First-principles data

Calculations on trigonal Cd2ZnS2Te(11-20) surface (P3m1) (10.4 Å slab) with r2SCAN meta-GGA yield a mean NN distance of 2.473 Å, a geometric slab thickness excluding atomic radii of 9.607 Å and a shortest interatomic contact of 2.303 Å. Calculations on a neutral Au vacancy in rhombohedral Mg2Pd4AuBi (R-3m) (32-atom supercell, referenced to the pure elements) with PET-OMat-S (machine-learned potential) yield an energy of formation of 1.6 eV. Calculations on Zr at the Nb position (14-fold site) in trigonal Nb4W2Mo3 (P-3m1) (1 in every 16 substituted) with r2SCAN meta-GGA (remark: doubtful: the average over energy may be far from the value at the Fermi level itself, and can even change the other way) yield a density of states N(E) averaged over approximately EF ± 0.4 eV of 0.606 states/eV per atom. With MN12-SX, we obtain for rhombohedral Ca2Pd3Ag (R-3m) a density of states N(E) averaged over approximately EF ± 0.4 eV of 0.297 states/eV per atom. With r2SCAN meta-GGA, we obtain for tetragonal Nb3Si2(100) surface (P4/mbm) (16.8 Å slab) an electron work function of 4.3 eV. With DFT (PBEsol), we obtain for Sr2PbZr3F18 (Immm) an average volume per atom of 22 Å³/atom. Calculations on rhombohedral CsRb2Ag3As2 (R-3m) with DFT-LDA yield an enthalpy of formation of -0.4 eV/atom. Calculations on Li at the Mg position in tetragonal MgPt5As (P4/mmm) (1 in every 4 substituted) with r2SCAN meta-GGA yield a lattice constant a of 3.934 Å, a length of lattice vector c of 7.139 Å, an average distance from the impurity site to the 12 nearest atoms of 2.774 Å and a ΔV_atom/V_atom of -0.595 %. Calculations on hexagonal Zr2Ga(10-10) surface (P63/mmc) (4.2 Å slab) with HSE06 hybrid DFT yield an electron work function of 3.6 eV. Calculations on the (100) surface of PdAu2Zn6 (C2/m) (8.3 Å film) with r2SCAN meta-GGA yield a mean NN distance of 2.588 Å, a geometric slab thickness excluding atomic radii of 6.804 Å and a shortest interatomic contact of 2.567 Å. With r2SCAN meta-GGA, we obtain for Zn at the Al position (next to 6 Al, 3 Ta and 3 Ti) in rhombohedral Ti3Ta2Al2C3 (R3m) (1 in every 8 substituted) a lattice constant a of 3.087 Å, a length of lattice vector c of 48.62 Å, an average distance from the impurity site to the 12 nearest atoms of 2.969 Å and a ΔV_atom/V_atom of 0.028 %. Calculations on monoclinic Mg4MnCd3S4Te4 (Cm) with HSE06 hybrid DFT yield a density ρ of 4.109 g/cm^3, a mean NN distance of 2.560 Å, a lattice constant a of 14.04 Å, a unit-cell parameter b of 8.700 Å, a length of lattice vector c of 10.24 Å and a conventional unit-cell parameter β of 133.2 degrees. With r2SCAN meta-GGA, we obtain for the (001) surface of Sc6Ag5Sn (Immm) (14.4 Å film) a mean NN distance of 2.895 Å, a geometric slab thickness excluding atomic radii of 12.26 Å and a shortest interatomic contact of 2.819 Å. With BEEF-vdW, we obtain for ilmenite NiTiO3 (R-3) a magnetization M of 0.4 μB/atom. Experiment gives NiTiO3 (R-3) a saturation moment per atom of 0.446 μB (in a saturating field, 1.5 K, pulsed-field magnetisation). With DFT (PBEsol), we obtain for trigonal CsAgTeCl6 (P312) an enthalpy of formation of -1.0 eV/atom. Calculations on tetragonal Ta8Zn(100) surface (I4/mmm) (9.6 Å slab) with r²SCAN+SOC (remark: doubtful: it includes the strain energy of another functional's geometry) yield a specific surface energy of 3.0 J/m^2.